Simulation summary

r2SCAN+U predicts that BiFe2SbO6 in Cmc21 has a volume of 13.6 Å³/atom.

r2SCAN+U predicts that Fe$_{2}$TiO$_{4}$ in P2/c, #13 has a volume of 11.2 Å³/atom. When Fe2TiO4 (Fd-3m) is measured, the volume is 11.14 Å³/atom (diffraction).

r2SCAN predicts that BaSr$_{2}$Be$_{6}$Al$_{3}$As$_{9}$ in P6$_{3}$, #173 has a formation energy of -0.61 eV/atom.

r2SCAN+rVV10 gives a (100) slab of NiTe$_{3}$O$_{8}$ in Ia$\bar{3}$, #206 (non-spin-polarized) a surface energy of 0.87 J/m2.